First-principles data

- CaPt3Ge in P4mm: r2SCAN+rVV10 bulk modulus K 145 GPa
- AgO2Pt in P2/m, temperature: 300, mass of: Ag, mass: 27.0: Boltzmann equation in r2SCAN, with Ag's mass set to 27 orientation-averaged phonon thermal conductivity at room temperature from the Boltzmann transport equation using r²SCAN and a modified mass for one element 9.33 W/(m·K), maximum directional κ_L at room temperature from the r2SCAN phonon Boltzmann transport equation with one element's mass modified 14.42 W/(m·K), lattice thermal conductivity along the least conductive direction at room temperature (BTE, r2SCAN, one element's atomic mass modified) 3.42 W/(m·K), r2SCAN-BTE phonon thermal conductivity anisotropy factor (highest/lowest direction) at room temperature after changing the atomic mass of one element 4.21, direction-averaged κ_L at room temperature without isotope scattering (r2SCAN phonon BTE, modified atomic mass for one element) 9.38 W/(m·K), mean relative phonon linewidth at room temperature (BTE, r2SCAN, one element's mass changed) 3.25 %
- Ca3Cl3Sb in Pm-3m: r2SCAN, harmonic lowest optical phonon frequency ω_opt(Γ) in r2SCAN (< 0 if imaginary) 63 1/cm, highest optical phonon frequency at the Gamma point calculated with r2SCAN without LO/TO splitting 260 1/cm, lowest phonon frequency at cell-doubling wave vectors from r2SCAN (negative values denote imaginary modes) 29 1/cm, phonon ω_min (r2SCAN, negative if imaginary, else 0) 0 1/cm, maximum phonon energy ħω_max (r²SCAN) 304 1/cm, r2SCAN phonon frequency averaged over all modes 127 1/cm
- In2PSb in I-42d, temperature: 300: Boltzmann equation in PET-MAD, on a structure that the potential relaxed and DFT didn't proportion of lattice thermal conductivity due to interband phonon tunnelling at room temperature (Boltzmann transport, machine-learned interatomic potential) 0.85 %, four-phonon scattering fraction for heat-carrying phonons at room temperature (BTE, MLIP) 13.5 %, κ-weighted median phonon MFP (MLIP, BTE, 300 K) 350.3 nm, lattice thermal conductivity along the a axis at room temperature from the Boltzmann transport equation with a machine learning interatomic potential 12.67 W/(m·K), lattice thermal conductivity along the b axis at room temperature from the Boltzmann transport equation with a machine-learning potential 12.67 W/(m·K), c-axis lattice thermal conductivity at room temperature from the Boltzmann transport equation with a machine-learned potential 12.34 W/(m·K)
- Na2O4RhZn in P2/m: r2SCAN V/N 11 Å3/atom
- bixbyite scandium oxide: r2SCAN net magnetic moment μ 0.0 μ_B/atom
- GaPSZn in R3m: AMSET without the carriers' screening of phonons (r2SCAN's bands fitted to HSE06's, with spin-orbit coupling) POP share of the total electron scattering rate at 900 K (pure crystal) 91 %, n-type power factor anisotropy at 900 K (AMSET, best-axis peak over worst-axis value at the same doping) 1.3, AMSET power factor at 900 K and optimal electron doping along the most favourable axis 44.6 μW/(cm K²), n-type electrical conductivity from AMSET at a carrier density of 10¹⁹ cm⁻³ and T = 900 K 45 S/cm, electron mobility at n = 10¹⁹ cm⁻³ and 900 K (AMSET) 28 cm²/(V s)
- FeSc3(010) in Cmcm: r2SCAN surface energy σ 1.0 J m⁻²
- Ca2O8Sn3 in C2/m: r2SCAN E_f -2.3 eV per atom
- Ga2O5Sr2(010) in Pbca: r2SCAN surface energy σ 1.2 J m⁻²
- Ca2PrZn in I4/mmm: r2SCAN+rVV10 density 3.65 g/cc, ΔE vs. competing phases 12 meV per atom, electronic density of states at the Fermi level N(E_F) 0.69 per eV per atom
- Cu3SiO4 in I-42m: r2SCAN+U E_f -1.5 eV per atom
- Ca3O7Sn2 in Cmc2_1: r2SCAN largest eigenvalue of κ_lat (r2SCAN, phonon BTE, T = 300 K) 5.31 W/(m·K)
- Mg4Se3Te(120) in Pmn2_1: r2SCAN surface energy σ 0.5 J m⁻²
- phenacite-type germanium nitride: r2SCAN phononic thermal conductivity κ_ph parallel to the crystallographic a axis at room temperature from the BTE at the r2SCAN level 38.96 W/(m·K), r2SCAN lattice thermal conductivity κ_L in the b direction at room temperature from the phonon Boltzmann equation 38.96 W/(m·K), c-axis phonon thermal conductivity κ_ph at room temperature (Boltzmann transport equation, r²SCAN meta-GGA) 104.31 W/(m·K), Λ_50 at room temperature (phonon BTE, r2SCAN) 92.0 nm, isotopically pure average lattice thermal conductivity at room temperature (r2SCAN, BTE) 70.32 W/(m·K), four-phonon contribution to the total scattering rate of heat-carrying phonons at room temperature (BTE, r2SCAN) 6.0 %
- hexagonal gallium(II) sulfide, temperature: 300, carriers: holes, doping: 19: AMSET in r2SCAN AMSET hole drift mobility at room temperature 67 cm²/(V s), AMSET-predicted Seebeck coefficient α at n_h = 10¹⁹ cm⁻³ and T = 300 K 302 μV/K, maximum p-type power factor at room temperature from AMSET 9.6 μW/(cm K²); vs experiment: hole mobility = 80 cm²/(V s) (295 K)
- PdAsSe in P213: r2SCAN, with independent particles film extinction coefficient at 248 nm 2.02, 248 nm refractive index (RI) of the film 1.62
- La2PbTe4 in I-42d: r2SCAN+rVV10 E_f -1.5 eV per atom
- Cr2NaO8Rb3 in P-3m1: HSE06 optical birefringence at a wavelength of 193 nm based on the HSE06 electronic structure 0.201, index of refraction at λ = 193 nm (HSE06) 2.10
- HgMgP4Si2 in I-4: HSE06 calculated lowest direct bandgap 2.20 eV
- BLaNNi in P4/nmm: PBEsol bulk resistivity at room temperature 23 μΩ cm
- CdAs2 (cadmium diarsenide) in P-3m1: HSE06 with spin-orbit coupling decrease in the HSE06 bandgap on including SOC 0.00 eV
- Be2HgTe3 in Cc: phonons at Γ and the response to a field (r2SCAN) static dielectric constant ε_s (AMSET input) 12.2, polar phonon effective energy ħω_eff 16 meV
- Bi6IrO12 in R-3: r2SCAN E_f -1.2 eV per atom
- SSe4Zn5 in R3m: r2SCAN E_f -0.9 eV per atom
- Sn(SeO3)2 (tin(IV) selenite) in P2_1/c, temperature: 300, grain: 50, mass of: Sn, mass: 47.9: Boltzmann equation in the hybrid HSE06, with Sn's mass set to 47.9 κ_C/(κ_P + κ_C) at room temperature (phonon BTE, HSE06, mass substitution on one element) 7.33 %, proportion of heat-carrying phonon scattering due to 4-phonon interactions at room temperature (Peierls-Boltzmann equation, HSE06 hybrid functional, one element assigned a different mass) 21.2 %, phonon mean free path at 50% cumulative lattice thermal conductivity at room temperature (BTE, HSE06, one element's mass changed) 24.1 nm, κ_lat(300 K) along the a axis from the BTE with HSE06 force constants and mass substitution on one element 5.64 W/(m·K), lattice thermal conductivity along the b axis at room temperature from the Boltzmann transport equation in HSE06 with the atomic mass of one element changed 3.30 W/(m·K), κ_ph parallel to c at room temperature from the Peierls–Boltzmann equation at the HSE06 level, with one element assigned a different mass 4.75 W/(m·K)
- Fe2LaO7Sr2 in I4/mmm: r2SCAN+U (remark: the magnetic order is undecided) net magnetic moment μ 0.8 μ_B/atom
- SrHBr (strontium hydride bromide) in P4/nmm: a photodiode's simulation (drift-diffusion, with HSE06's gap and AMSET on r2SCAN's bands) (remark: for evenly absorbed light, since the calculation absorbs none) photodiode 3 dB bandwidth 1.06 GHz, saturation photocurrent per unit area 228.9 A/cm²
- β-Cu2V2O7 in C2/c, (111) surface: r2SCAN surface energy σ 0.6 J m⁻²
- MgO3V in Cmcm: Boltzmann equation in r2SCAN (remark: without scattering by spins) κ_L,max/κ_L,min at room temperature (r2SCAN, BTE) 1.36, lattice thermal conductivity along the least conductive direction at room temperature (BTE, r2SCAN) 10.27 W/(m·K), average lattice thermal conductivity at room temperature (r2SCAN) 12.67 W/(m·K)
- Mg3N4U in I4/mmm: r2SCAN bulk modulus K 163 GPa
- Cu2SSe3SiZn in P1: r2SCAN bulk modulus K 75 GPa